MoTa (space group Pm-3m) was studied in PBE, where its volume equals 16.8 Å³ per atom. Mg6Sb3As (space group Cm) was studied in HSE06@PBE, where its computed band gap equals 0.70 eV. Ga3BAs4 (space group P-43m) was studied in PBE+D4, where its computed band gap equals 0.60 eV. Within HSE06, ScAlN2 (space group P-4m2) is found to have a computed smallest direct gap of 4.262 eV. Within PBEsol on HSE06 bands+SOC, ordered Mg0.5Zn0.5O (space group R3m) (uniaxial strain ε = +2.25% along [11-20]) is found to have an electron mobility at 300 K (mean over directions) of 203.9 cm²/(V s), an electron mobility at 300 K (along the stress) of 215.8 cm²/(V s) and an electron mobility at 300 K (across the stress, on average) of 197.9 cm²/(V s). antifluorite Rb2S (space group Fm-3m) was studied in PBEsol, where its computed smallest direct gap equals 2.423 eV. Measurements on unstrained Cu2O (Pn-3m) find a band gap of 2.0 eV (bulk). Cu2O (space group Pn-3m) (+0.5% biaxial strain in the (001) plane) was studied in HSEsol, where its computed smallest direct gap equals 2.054 eV. Within r2SCAN, φ-In2Ag (space group I4/mcm) is found to have a resistivity from phonons at 300 K (in the basal plane) of 13.16 μΩ cm, a resistivity from phonons at 300 K (along c) of 15.60 μΩ cm, an electron-phonon coupling constant λ of 0.830 and an electrons' mean free path at 300 K of 7.503 nm. Experimentally, CaSe (Fm-3m) has a smallest direct gap of 4.9 eV (NaCl structure, 2 K, at X). rock-salt calcium selenide (space group Fm-3m) was studied in PBEsol, where its computed smallest direct gap equals 2.842 eV. Within PBEsol, LuAsO3 (space group R-3c) (remark: doubtful: the cell is unstable against strain in DFT) is found to have an elastic constant C11 of 155.9 GPa, an elastic constant C12 of 243.0 GPa, an elastic constant C13 of 85.57 GPa, an elastic constant C33 of 115.9 GPa and an elastic constant C44 of 35.44 GPa. B3Sb2As (space group Imm2) was studied in PBEsol, where its computed band gap equals 0.61 eV. When ScBO3 (R-3c) is measured, the thermal conductivity is 23 W/(m K) (along c, 300 K, absolute steady-state longitudinal heat flow). calcite-type scandium borate was studied in PBEsol, where its lowest optical phonon at the zone centre (negative if imaginary) equals 175.3 cm⁻¹, its mean lattice thermal conductivity at 300 K equals 15.15 W/(m K), its lattice thermal conductivity across the c axis at 300 K equals 15.69 W/(m K), its lattice thermal conductivity along the c axis at 300 K equals 14.07 W/(m K) and its mean lattice thermal conductivity at 300 K with a single isotope of each element equals 15.27 W/(m K).